Calculated properties

According to LDA, CrO3 [#40] (under uniaxial strain of +1% in the [100] direction) (remark: doubtful) has a hole eff. mass (directional harmonic avg.) of 2.108 m_0.
At the SCAN level, Mo3TaS6Se2 [#156] (ε_biax = -4.5% in the (0001) plane) shows a density of electronic states g(E) within roughly 0.4 eV on either side of the Fermi level of 0.199 states/eV per atom.
At the PET-MAD-S 1.6 (machine-learned potential) level, RuIr3O8 [#12] (under +4.5% shear between [001] and [100]) shows an E_strain of 15.18 meV per atom and a shearing stress of 10.22 GPa.
At the MACE-MPA-0 (machine-learned potential) level, AlB3N3P [Pmm2] (remark: doubtful: it includes the strain energy of another functional's geometry) shows an E_f of -0.3 eV atom⁻¹.
At the r2SCAN level, CsKCl2 [R-3m] (at 6 GPa) shows a calculated lowest direct bandgap of 5.800 eV.
According to SevenNet-l3i5 (machine-learned potential), TaMoCN [#156] has a mean atomic volume of 11 A^3/atom.
At the PBE level, WIr [#123] shows a lowest ω_opt(Γ) (< 0 if imaginary) of 117.7 cm-1.
At the PBEsol level, Sc2InN3 [#164] shows a static εr of 45.
At the rev-vdW-DF2 level, Si4C3Ge [Pmm2] shows a calculated band gap Eg of 0.0 eV.
At the PBE level, MgSe [R3m] (remark: doubtful; without LO-TO splitting) shows a highest phonon wavenumber at q = 0 (without LO–TO splitting) of 318 cm-1.
Measurements on SiO2 (P42/mnm) find an optical gap of 8.75 eV (single crystal, 290 K, optical absorption threshold). At the GW (G₀W₀@PBE) level, SiO2 [P6222] shows a calculated lowest direct bandgap of 8.854 eV.
Experimentally, unstrained MnB2 (P6/mmm) has an ordered moment of 2.6 μB (for Mn, 77 K). According to LDA, MnB2 [#191] (ε_biax = +1.6% in the (0001) plane) has a density of electronic states g(E) within roughly 0.4 eV on either side of the Fermi level of 0.338 states/eV per atom and a highest spin magnetic moment among all atomic sites of 2.008 Bohr magnetons.